| Crystal | Symmetry | Case | Functional | Remark | Result | experimental value |
|---|---|---|---|---|---|---|
| Pb5Ge11 | P3m1 | +1% biaxial strain in the (0001) plane | r2SCAN | - | calculated Eg 0.00 eV | - |
| ordered FeS0.5Se0.5 | No. 99 | - | rVV10 | doubtful | unit-cell edge length a 3.662 Å; lattice constant c 5.229 Å; calculated density 5.275 g/cm3; mean NN distance 2.212 Å | - |
| HgSeTeZn | No. 25 | biaxial ε∥ = -0.5%, (100) plane | SevenNet-0 (machine-learned potential) | - | energy difference ΔE with respect to the unstrained lattice 0.301 meV per atom; mean in-plane stress σ∥ (positive = tensile) -0.317 GPa | - |
| Li5O8V4 | No. 216 | - | PW91 | not the ground state | net magnetic moment μ 0.52 μB/atom | - |
| ordered Hf0.5Zr0.5O2 | No. 11 | +1.6% equibiaxial strain in (001), other strain components zero | PBEsol | doubtful | harmonic mean of the directional hole effective masses 1.226 mₑ | - |
| F6HgV | No. 132 | - | PBE+U | - | ΔEf -2.50 eV per atom | - |
| CoGeSe7Tb3 | No. 173 | - | PBE | - | ΔEf -1.48 eV per atom | - |
| In4N2PSb | Cm | -1% biaxial strain in the (001) plane | r2SCAN | - | unit-cell edge length a 13.43 Å; b 3.779 Å; lattice constant c 7.005 Å; calculated density 6.036 g/cm3; mean NN distance 2.293 Å; shortest bond length from Sb to its first coordination sphere 2.700 Å | - |
| C3GeSi4 | No. 8 | uniaxial strain ∥ [001]: -1% | PBEsol | - | unit-cell edge length a 11.01 Å; b 3.181 Å; lattice constant c 5.739 Å; calculated density 3.703 g/cm3; mean NN distance 1.946 Å; shortest bond length from Si to its first coordination sphere 1.863 Å | - |
| rock salt PbTe | - | - | PET-OMAD-S (machine-learned potential) | - | G_Hill 19.85 GPa; aggregate Young's modulus Y (VRH) 50.99 GPa; Poisson's ratio νH in the Hill approximation 0.284; vL (polycrystal) 2.813 km s⁻¹; transverse sound velocity vt of the polycrystalline aggregate 1.544 km s⁻¹; Debye temperature from elastic wave velocities 159.2 K | shear modulus 22.6 GPa, Young's modulus 56 GPa (cubic, polycrystal, 293 K, isotropic average from single-crystal data), Poisson's ratio 0.256 (isotropic average of measured elastic constants), longitudinal speed of sound 2900 m/s (NaCl type), transverse speed of sound 1610 m/s (300 K, ultrasonic pulse-echo), Debye temperature 176.9 K (from elastic constants, ultrasonic pulse echo) |
| FeO3V | No. 161 | +3% equibiaxial strain in (0001), other strain components zero | PBEsol | doubtful | calculated Eg 0.00 eV | - |
| BN2Sb | No. 160 | - | PBEsol | - | ΔEf 0.25 eV per atom | - |
| HfO6Pb2Ti | No. 87 | - | RPBE | - | volume per atom 13.7 Å³/atom | - |
| ordered Cd0.75Zn0.25F2 | No. 65 | - | PBE | doubtful: it includes the strain energy of another functional's geometry | ΔEf -2.25 eV per atom | - |
| Al3AsPSb | No. 44 | - | LDA | - | wavenumber of the lowest-lying optical phonon at the Brillouin zone centre (negative if imaginary) 69.73 cm^-1 | - |
| BiCl4Cu | No. 12 | - | LDA | doubtful: it relaxed to a cell whose proportions differ from the given one's by over 8% | volume per atom 22.2 Å³/atom | - |